{"compound": "Ba2CaAs2", "space_group": "Ibam", "method": "r²SCAN", "calculated minimum vertical band gap [eV]": 0.890}
{"compound": "alpha-AlH3", "method": "WC", "calculated minimum vertical band gap [eV]": 2.571, "experiment": "optical gap 3.72 eV (powder, UV-vis diffuse reflectance absorption edge)"}